Computed values

With GGA-PBEsol, we obtain for YCs2AsSe (P-6m2, hexagonal) (remark: without LO-TO splitting) a highest Γ-point phonon frequency of 223 1/cm. Calculations on NiAgCu2 (R-3m) with MACE-MPA-0 (machine-learned potential) yield a formation enthalpy of 0.13 eV/atom. With DFT-LDA, we obtain for In3BN4 (P3m1, trigonal) a lowest q = 0 optical phonon frequency ν_opt (minus sign if imaginary) of -279.4 1/cm. With optB86b-vdW, we obtain for SnGeSi2O8 (Pmmm) (remark: doubtful: it includes the strain energy of another functional's geometry) a formation enthalpy of -2.19 eV/atom. Calculations on rock-salt ScN (Fm-3m, cubic) with GGA-PBE yield a ρ_calc of 4.280 g cm⁻³, a ⟨dNN⟩ of 2.253 Å, a cell length a of 4.506 Å and an average distance from the N site to its 6 nearest neighbors of 2.253 Å. Measurements on ScN (Fm-3m) find a density of 4.21 g/cm³ (cubic, theoretical (fully dense) density) and a = 4.44 Å (diffraction). With GGA-PBE, we obtain for A15 Mo3Si (Pm-3n) (-3% biaxial strain in the (110) plane) a V/N of 14.2 Å³ per atom. When unstrained Mo3Si (Pm-3n) is measured, the volume is 14.58 Å³/atom (diffraction). Calculations on MoTaGeSi3 (Amm2, orthorhombic) ((001) in-plane biaxial strain of -0.75%) with GGA-PBE yield a computed band gap of 0.00 eV. Calculations on an isolated sheet of PdPtSe2S2 (biaxial in-plane strain ε = +0.8%) with AM05 yield a strain energy per atom of 1.453 meV atom⁻¹ and an average in-plane stress (tensile positive) of 1.078 N/m. Calculations on MnNdO3 (Pm-3m, cubic) with PET-OMat-S (machine-learned potential) (remark: not the ground state) yield a V/N of 12.0 Å³ per atom. Measurements on MnNdO3 (Pnma) find a volume of 11.67 Å³/atom (323 K, diffraction). With GGA-PBEsol, we obtain for Al3Co3TaTi (Pmm2, orthorhombic) (at 3 GPa) a cell length a of 3.599 Å, a unit cell dimension b of 3.779 Å, a unit-cell parameter c of 7.663 Å, a ρ_calc of 7.753 g cm⁻³, a ⟨dNN⟩ of 2.545 Å and a shortest center-to-vertex distance in the Ta coordination polyhedron of 2.619 Å. Calculations on AlP (R-3m, rhombohedral) (in the GaP lattice) with HSE06@PBE yield a computed band gap of 1.19 eV. Experimentally, unstrained AlP (F-43m) has a band gap of 2.5 eV (0 K). With GGA-PBEsol, we obtain for AlRu2Ga (Fm-3m, cubic) (remark: without LO-TO splitting) a highest Γ-point phonon frequency of 323 1/cm. Calculations on gray selenium (Se) with GGA-PBEsol yield a V/N of 24.1 Å³ per atom. Experiment gives Se (P3221) a volume of 26.10 Å³/atom (diffraction). With MACE-MPA-0+D3(BJ) (machine-learned potential), we obtain for Sr2HfSnO6 (P4/m) a V/N of 13.6 Å³ per atom. Calculations on TiSiC2 (P3m1, trigonal) with PET-OMat-S (machine-learned potential) yield an isotropic shear modulus μ (Hill approximation) of 81.26 GPa, a Young's modulus (Voigt–Reuss–Hill average) of 211.6 GPa, a second-order elastic constant C11 of 326.5 GPa, a second-order elastic constant C12 of 108.9 GPa, a second-order elastic constant C13 of 126.4 GPa and a second-order elastic constant C33 of 238.3 GPa. Calculations on NbTaCN (Amm2, orthorhombic) (starting from the Pm structure) with PET-OMAD-S (machine-learned potential) yield a lowest q = 0 optical phonon frequency ν_opt (minus sign if imaginary) of -63.05 1/cm.